DFT results

formula	space group	case	measured	method	remark	result
tantalum pentoxide (Ta₂O₅)	Pmmn, No. 59	-	-	PET-OMat-S (machine-learned potential)	-	energy relative to the I4/mmm structure -123.3 meV/atom
Cd₂Zn₂Se₃Te	Cm, No. 8	(001) biaxial strain, ε = -3%	-	DFT (r2SCAN)	-	energy relative to the unstrained cell 11.94 meV/atom; mean in-plane stress, positive in tension -2.306 GPa
rocksalt niobium carbide	Fm3̄m, No. 225	at the lattice parameters of NbN	unstrained NbC (Fm-3m): zone-centre TO phonon 567 cm⁻¹ (zone-centre optical mode, TO and LO not distinguished)	DFT-PBEsol	without LO-TO splitting	highest zone-center phonon frequency 594 cm⁻¹
tungsten triselenide (WSe₃)	Pm3̄m, No. 221	-	-	LDA (VWN)	-	density of states within about 0.2 eV of the Fermi level 0.690 states/eV per atom; mean Fermi velocity 5.976 10⁵ m/s
zirconium niobium nitride ZrNb₂N₃	I4/mmm, No. 139	-	-	DFT-PBE	-	volume 11.3 Å³ per atom
Ga₂Al₂B₃As₇	I4̄m2, No. 119	at a pressure of 2.5 GPa	-	DFT-PBEsol	-	hole mass (harmonic mean over directions) 0.196 m_e
ruthenium tungsten niobium oxide RuW₂NbO₈	Cmmm, No. 65	-	-	DFT-PBEsol	-	longest distance from O to its first shell of neighbours 2.074 Å
strontium oxide (SrO)	Fm3̄m, No. 225	at the lattice parameters of BaO	unstrained SrO (phase not stated): band gap 5.7 eV (indirect, approximate)	HSE06@PBE	-	calculated band gap 3.81 eV
carbon (C)	Fd3̄m, No. 227	+1.5% (111) biaxial strain, out-of-plane dimension fixed	-	non-SCC DFTB (tight binding)	-	energy relative to the unstrained cell 10.42 meV/atom; mean in-plane stress, positive in tension 18.81 GPa
ordered Sc₀.₅Al₀.₅N	P3m1, No. 156	uniaxially strained by -3.6% along [112̄0]	-	DFT-PBEsol	-	mean transverse strain 1.290 %
In4TeSe2S	-	sheet	-	DFT-PBE	doubtful	electron affinity 4.12 eV
C15 LaNi₂	-	(001) biaxial strain, ε = -4.5%	unstrained LaNi2 (Fd-3m): volume 16.80 Å³/atom (diffraction)	PET-OMAD-S (machine-learned potential)	-	volume 15.3 Å³ per atom